First-principles data

crystal	symmetry	case	method	remark	result	measured
GaBN2	P-6m2	-	rev-vdW-DF2	-	me* 0.60 m_0	-
Sn3Br4I2	P-3m1	+1% biaxial strain in the (0001) plane	rev-vdW-DF2	-	strain energy per atom 0.558 meV per atom; mean in-plane stress (negative in compression) 0.267 GPa	-
Hf2N5V3	P-6m2	-	SevenNet-l3i5 (machine-learned potential)	-	modulus of rigidity (Hill average) 91.39 GPa; Young's modulus (Voigt–Reuss–Hill average) 247.8 GPa; elastic tensor component C11 388.9 GPa; elastic tensor component C12 227.6 GPa; elastic tensor component C13 188.7 GPa; elastic tensor component C33 632.5 GPa	-
Cu2MnSiS3Se	Cm	-	optPBE-vdW	-	V/N 19.7 Å3/atom	-
scheelite-type CaMoO4	-	(001) biaxial strain, ε = -1%	PBEsol	-	low-frequency dielectric constant 11.7	unstrained CaMoO4 (scheelite, tetragonal, I41/a): static permittivity = 10.79 (ceramic, microwave dielectric measurement)
La6LuSe8	Fm-3m	-	MS-PBEl	-	V/N 29.7 Å3/atom	-
Al3GaSb4	P-43m	-	LDA	-	me* 0.11 m_0	-
corundum-type In2S3	-	-	HSE06	-	cell length a 6.586 Å; c-axis lattice parameter 17.66 Å; mass density 4.892 g/cm^3; mean NN distance 2.559 Å; smallest first-neighbour distance of sulfur 2.559 Å; first-shell S bond distance (max.) 2.706 Å	a = 6.561, c = 17.57 Å (diffraction); In2S3 (β, I41/amd): density = 4.61 g/cm³
NbO2	I4_1/amd	(001) biaxial strain, ε = -1.5%	r2SCAN	-	D(E) averaged from about 0.2 eV below to about 0.2 eV above EF 0.215 states/eV per atom; strain energy per atom 13.25 meV per atom; mean in-plane stress (negative in compression) -12.08 GPa	-
FeTa2W	P4/mmm	non-spin-polarized	WC	-	D(E) averaged from about 0.4 eV below to about 0.4 eV above EF 0.809 states/eV per atom	-
CO2	P42/mnm	-	RPA@r2SCAN	-	energy difference ΔE with respect to the Pnma phase -7.89 meV per atom	-
K3AsS4	I-42m	-	PET-OMAD-S (machine-learned potential)	without LO-TO splitting	highest Γ-point phonon frequency 402 cm^-1	-
NbS3Se3Sn2	R3	-	PBEsol+DMFT	-	largest lasting magnetic moment of any d shell in the paramagnetic regime 0.147 μ_B; largest instantaneous d-electron local moment 1.669 μ_B; QP mass enhancement 1.064	-
MnPt3	P6_3/mmc	at the lattice parameters of MnFe3	PBEsol	-	modulus of rigidity (Hill average) 299.9 GPa; Young's modulus (Voigt–Reuss–Hill average) 830.6 GPa; elastic tensor component C11 1610 GPa; elastic tensor component C12 959.6 GPa; elastic tensor component C13 974.6 GPa; elastic tensor component C33 1798 GPa	-
IrSi	P21/c	+2.4% biaxial strain in the (001) plane	r2SCAN	-	D(E) averaged from about 0.2 eV below to about 0.2 eV above EF 0.079 states/eV per atom; strain energy per atom 18.40 meV per atom; mean in-plane stress (negative in compression) 8.601 GPa	-
Al6Co8GaIn	Fmmm	-	r2SCAN	doubtful: it includes the strain energy of another functional's geometry	formation energy -0.38 eV atom⁻¹	-
YAP (AlO3Y)	-	(001) biaxial strain, ε = +1%	r2SCAN	doubtful	me* 1.81 m_0	-
Mg4S3Se3Sn2	Cm	-	PBEsol	-	modulus of rigidity (Hill average) 34.06 GPa; Young's modulus (Voigt–Reuss–Hill average) 86.29 GPa; ν (Hill average) 0.267; aggregate compressional wave velocity VP 4.950 km s⁻¹; transverse acoustic velocity vT in polycrystalline form 2.792 km s⁻¹	-
CuAlSiO4	I-4	-	SevenNet-0+D3(BJ) (machine-learned potential)	-	formation energy -2.28 eV atom⁻¹	-
Hf5Zn2Al	I4/mmm	-	r2SCAN	-	formation energy -0.22 eV atom⁻¹	-
SiGe	P-4m2	+0.5% biaxial strain in the (100) plane	GFN1-xTB (tight binding)	-	V/N 23.3 Å3/atom	-
AgBaCoNaO8V2	P3m1	-	PBEsol	-	V/N 13.1 Å3/atom	-
Ti3Co5Al4	Pmm2	+4.5% biaxial strain in the (010) plane	EAM (force field)	doubtful: it relaxed to a cell whose proportions differ from the given one's by over 8%	V/N 15.2 Å3/atom	-
HfSSe2TaTe	Pm	(001) biaxial strain, ε = -1.2%	HSE12	-	D(E) averaged from about 0.4 eV below to about 0.4 eV above EF 0.324 states/eV per atom	-
SrTa2O6	P4/mmm	-	MACE-MPA-0 (machine-learned potential)	-	bulk modulus 192 GPa	-
Fe2Se6Sr	P-31m	pressurized to 1 GPa	vdW-DF2	-	theoretical band-gap energy 0.00 eV	-
GaNiRhZn	F-43m	(110) biaxial strain, ε = +2.4%	MACE-MPA-0 (machine-learned potential)	-	V/N 13.5 Å3/atom	-
Sr2Pd4ZnSi3	P-4m2	-	HSE12s	-	bulk modulus 98 GPa	-
MgMoSe4	P2/c	-	TASK	-	D(E) averaged from about 0.4 eV below to about 0.4 eV above EF 0.276 states/eV per atom	-
Rh6SbTa	P4/mmm	-	r2SCAN+D3(BJ)-ATM+SOC	-	D(E) averaged from about 0.2 eV below to about 0.2 eV above EF 0.566 states/eV per atom	-
Ba2CaSSe3Sr	C2/m	C2/m configuration, 50% heteroatomic pairs	SevenNet-l3i5 (machine-learned potential)	-	formation energy -2.04 eV atom⁻¹	-
F8Li2YYb	I-4	-	SevenNet-0 (machine-learned potential)	-	softest optical mode frequency at q = 0 (negative if unstable) 92.13 cm^-1	-